Computed values

Cd2 Se1 Te2 Zn1 (space group Imm2) by PBE0@PBE => computed energy gap 2.00 eV
monoclinic Cr3Se4 by DFT (PBE) => lattice parameter a 13.32 Å, b-axis length 3.675 Å, cell length c 6.433 Å, density 5.595 g/cm³, average nearest-neighbor distance 2.548 Å, β (conventional cell) 117.2 degrees; vs experiment: b = 3.607 Å (diffraction, on the paper's own axes), density = 5.818 g/cm³ (monoclinic, NiAs-related, X-ray density, X-ray diffraction)
S1 Te1 W1 (space group P-6m2), Bi incorporated on the Te sublattice, 1 out of 8 by MACE-MPA-0+D3(BJ) (machine-learned potential) => ΔE_sub 0.66 eV
Bi1 Cl1 Nb1 (space group P3m1) by rev-vdW-DF2 => formation energy -0.51 eV/atom
Ir1 Si2 Ti1 (space group Pmn21) by DFT (PBE) => lattice parameter a 3.945 Å, b-axis length 5.725 Å, cell length c 5.054 Å, density 8.619 g/cm³, average nearest-neighbor distance 2.519 Å, shortest nearest-neighbor distance 2.472 Å
Ge3 Si1 (11-20) surface (space group P3m1), 8.0 Å thick hydrogen-passivated film by DFT (PBEsol) => surface formation energy with respect to the bulk and H2 molecules 0.198 J/m2
Tl (space group Im-3m), (111) surface, 5.7 Å film by DFT (PBE) => computed energy gap 0.00 eV; vs experiment: bulk Tl (hexagonal): band gap = 0 eV (metallic, no gap)
S8 Ta1 W2 Zr1 (space group Pmm2) by PBE+D3(BJ) => formation energy -1.07 eV/atom
Li1 Na3 O2 (space group Pn-3m) by DFT (PBEsol) => formation energy -1.31 eV/atom
As1 Ga2 In2 Sb3 (space group R3m), Pb incorporated on the In sublattice (site 2 of 2), 1 out of 8 by r2SCAN meta-GGA => DOS near E_F (about ±0.4 eV) 0.099 states/eV per atom
CdGeI4 (space group Pm), sheet, 2 layers by vdW-DF-C09 => computed minimum direct band gap 2.378 eV
rock-salt PbSe (space group Fm-3m) by DFT-LDA => computed electronic gap between occupied and empty levels 0.015 eV, computed widest gap in the density of states around E_F 0.254 eV; vs experiment: band gap = 0.27 eV (approximate)
O4 P1 Y1, (100)-oriented film, thickness t ≈ 10 Å by DFT (PBEsol) => computed energy gap 4.99 eV
Li1 Nb1 O3 (space group C2/m) by revPBE (remark: doubtful) => m_e* 4.98 m_e
Ge1 O4 Si1 (space group C2) by DFT (PBEsol) => lattice parameter a 8.913 Å, b-axis length 5.043 Å, cell length c 8.423 Å, density 2.890 g/cm³, average nearest-neighbor distance 1.674 Å, β (conventional cell) 90.95 degrees
M'-YTaO4 (010) surface (space group P2/c), t_film = 5.4 Å by DFT (PBEsol) => average nearest-neighbor distance 1.942 Å, slab thickness between the outermost nuclei 4.515 Å, shortest nearest-neighbor distance 1.837 Å
Fe2AsI (space group P4mm), sheet, 4 layers by PBE+rVV10L (remark: doubtful) => WF 5.19 eV
B2 SiRu (110) surface, t_film = 4.1 Å by RPBE => DOS near E_F (about ±0.2 eV) 0.758 states/eV per atom
Mo1 S2 Se2 W1 (space group P3m1), Re incorporated on the Mo sublattice, 1 out of 4 by MACE-MPA-0+D3(BJ) (machine-learned potential) => ΔE_sub 1.42 eV
O2 Sn1, (010)-oriented film, ~12 Å thick, outermost O replaced by Se by DFT (PBE) => WF 4.74 eV
γ-InSe (space group R3m), sheet, 3 layers by r²SCAN+D3(BJ) => directionally averaged hole effective mass (harmonic mean) 3.238 m_e
Pb3HgSeTe3 (space group Amm2) by DFT (PBE) => computed widest gap in the density of states around E_F 0.462 eV, computed electronic gap between occupied and empty levels 0.462 eV
monoclinic HfO2 (space group P21/c), (001) surface, 5.3 Å film by DFT (PBEsol) => E_vac − E_CBM 2.90 eV; vs experiment: HfO2 (phase not stated): electron affinity = 2.7 eV
Cd1 Te1 by HSE06 hybrid DFT => computed energy gap 1.66 eV; vs experiment: band gap = 1.44 eV (cubic, direct)
normal spinel Mg2TiO4, Cl incorporated on the O sublattice, x_Cl = 3.12% by r2SCAN meta-GGA => net μ_spin per cell 1 Bohr magnetons, highest spin magnetic moment among all atomic sites 0.405 Bohr magnetons
Ge2 Pd3 Pt1 Si2 (space group Pm) by r2SCAN meta-GGA => DOS near E_F (about ±0.4 eV) 0.273 states/eV per atom
Sr2Ta2O7 (space group Fd-3m), neutral O vacancy (next to 4 Sr), 44-atom cell by DFT (PBEsol) (remark: doubtful: the moment doesn't fit the electron count, so bands are partly filled on this k-mesh) => net μ_spin per cell 1.778 Bohr magnetons, highest spin magnetic moment among all atomic sites 0.099 Bohr magnetons
Ba1 Cl1 H1, (100)-oriented film, ~9 Å thick, outermost Ba replaced by Ca by HSE06@PBE => computed minimum direct band gap 5.272 eV
As1 Sb1 Sn1 Zn1 (11-20) surface (space group R3m), t_film = 8.5 Å by r2SCAN meta-GGA => E_vac − E_CBM 4.42 eV
CsRbSnBrCl5 (space group Imm2) by DFT (PBE) => cell volume per atom 33.7 Å³ per atom
SnGe3Si2N8 (space group Pm), neutral N vacancy (site 8 of 8), 28-atom cell, from the pure elements by r²SCAN+D3(BJ)-ATM (remark: doubtful: it includes the strain energy of another functional's geometry) => E_f 4.66 eV
Ge1 O8 Si1 Sn2 (space group Imm2) by DFT (PBEsol) => m_e* 0.24 m_e